First-principles data

## Mn2FeNi9 (Cmmm)
DFT (PBE) results
N(E) within ~0.4 eV of EF: 0.779 states/eV per atom
near-EF spin polarization: -15.86 %
max. atomic spin moment ms: 3.416 Bohr magnetons

## rhombohedral HgZnSe2 (mercury zinc selenide) (R3m, rhombohedral)
DFT (LDA) results
remark: without LO-TO splitting
highest phonon wavenumber at q = 0 (without LO–TO splitting): 217 cm^-1

## TiRu2Cu (P4/mmm)
WC results
calculated bandgap energy: 0.0 eV

## BaSrHfZrO6 (Pmmm)
DFT (PBEsol) results
atomic volume: 14 Å³/atom

## tetragonal ZrVF6 (zirconium vanadium fluoride) (I4/mmm, tetragonal)
r2SCAN+rVV10 results
max. atomic spin moment ms: 2.202 Bohr magnetons

## cooperite (platinum(II) sulfide), +1.5% biaxial strain in the (001) plane, other dimensions held
GFN1-xTB (tight binding) results
remark: doubtful: it relaxed to a cell whose proportions differ from the given one's by over 8%
E_strained − E_unstrained: 6.019 meV per atom
mean in-plane stress σ∥ (positive = tensile): 3.337 GPa

## monoclinic Zr2WTiO8 (zirconium tungsten titanium oxide) (Pm, monoclinic)
SevenNet-l3i5 (machine-learned potential) results
atomic volume: 12 Å³/atom

## In4P3As (Pm)
DFT (LDA) results
remark: doubtful: it includes the strain energy of another functional's geometry
formation enthalpy: -0.2 eV atom⁻¹

## Hg2CdTe3 (P3m1), on the lattice of Hg2ZnTe3
MACE-MPA-0 (machine-learned potential) results
K0: 47 GPa

## trigonal intermetallic AuCu2 (P-3m1, trigonal)
DFT (PBE) results
N(E) within ~0.2 eV of EF: 0.298 states/eV per atom
average electron speed at the Fermi level: 10.65 10⁵ m/s

## monoclinic MgMnS2 (magnesium manganese sulfide) (Cm, monoclinic)
DFT (PBE) results
remark: not the ground state; doubtful
calculated bandgap energy: 0.3 eV

## monoclinic Ge2 Nb1 Si2 Ti1 (C2, monoclinic), -1% uniaxial strain along [100]
DFT (PBEsol) results
longest Ge bond length in the first coordination shell: 3.289 Å
average lateral strain: 0.168 %

## monoclinic IrNi3Si4 (iridium nickel silicide) (Pm, monoclinic)
r2SCAN+rVV10 results
atomic volume: 13 Å³/atom

## cubic thallium lead iodide (Pm-3m, cubic)
DFT (PBEsol) results
me*: 0.16 m_e

## hexagonal ThPd2H2 (thorium palladium hydride) (P6/mmm, hexagonal)
DFT (r2SCAN) results
N(E) within ~0.2 eV of EF: 0.421 states/eV per atom

## rhombohedral cadmium chloride (R-3m, rhombohedral), +0.75% uniaxial strain along [1-100]
HSE06@PBE results
calculated direct band gap: 4.883 eV
measured: unstrained CdCl2 (R-3m): band gap 6.4 eV (single crystal, near-normal-incidence reflectance)

## orthorhombic Al3 As1 P2 (Imm2, orthorhombic), -0.75% uniaxial strain along [001]
HSE06@PBE results
calculated bandgap energy: 2.1 eV

## NiAs-type beryllium sulfide
DFT (PBEsol) results
energy relative to zinc blende: 449.1 meV per atom

## trigonal Mo1 Se3 Te1 W1 (P3m1, trigonal), -1.5% uniaxial strain along [1-100]
HSE06@PBE results
calculated bandgap energy: 1.1 eV

## trigonal C1 Mo4 N3 Ti8 (P-3m1, trigonal), at 12 GPa
MACE-MPA-0 (machine-learned potential) results
atomic volume: 13 Å³/atom

## monoclinic Ge1 O2 Zn1 (Cm, monoclinic)
vdW-DF-cx results
hole effective mass mh* harmonically averaged over directions: 1.614 m_e

## orthorhombic Hf1 O8 Si2 Zr1 (C222, orthorhombic)
DFT (r2SCAN) results
remark: doubtful
me*: 1.24 m_e

## NiSi2 (Fm-3m), +0.75% biaxial strain in the (001) plane
DFT (LDA) results
remark: without LO-TO splitting
highest phonon wavenumber at q = 0 (without LO–TO splitting): 347 cm^-1

## CdZn3O4 (P1), P1 order with 42% unlike pairs
DFT (PBEsol) results
atomic volume: 13 Å³/atom

## tetragonal HfZr3O8 (hafnium zirconium oxide) (P-4m2, tetragonal), -3% uniaxial strain along [110]
HSE06@PBE results
calculated direct band gap: 6.132 eV

## hexagonal O4 Si1 Sn1 (P63, hexagonal), -3% biaxial strain in the (0001) plane
DFT (PBE) results
calculated direct band gap: 3.068 eV

## orthorhombic Ti2ZrVSi4 (titanium zirconium vanadium silicide) (Pmmm, orthorhombic)
revTPSS results
N(E) within ~0.2 eV of EF: 0.565 states/eV per atom

## monoclinic magnesium germanium nitride (P21/c, monoclinic), +1% biaxial strain in the (010) plane
DFT (PBEsol) results
me*: 0.24 m_e

## hexagonal intermetallic SrAu5 (P6/mmm, hexagonal), +1.5% uniaxial strain along [0001], other dimensions held
DFT (LDA) results
N(E) within ~0.2 eV of EF: 0.296 states/eV per atom
E_strained − E_unstrained: 3.040 meV per atom
uniaxial stress (tension positive): 3.349 GPa

## hexagonal nickel arsenide (P63/mmc, hexagonal), started as wurtzite
DFT (PBE) results
formation enthalpy: 0.0 eV atom⁻¹
measured: NiAs (hexagonal, P63/mmc): formation enthalpy -72 kJ/mol (298 K)

## orthorhombic Cd2 S1 Se1 (I212121, orthorhombic), +2% biaxial strain in the (001) plane, other dimensions held
DFT (LDA) results
hole effective mass mh* harmonically averaged over directions: 0.127 m_e

## ZrPtS4 (zirconium platinum sulfide), sheet, +1.6% uniaxial strain along a shortest lattice vector
DFT (PBE) results
a-axis lattice constant: 3.690 Å
lattice parameter b: 5.936 Å
avg. NN distance rNN: 2.464 Å
out-of-plane distance between the outermost atoms: 2.962 Å
distance from zirconium to the closest atom in its first coordination shell: 2.576 Å
longest Zr bond length in the first coordination shell: 2.577 Å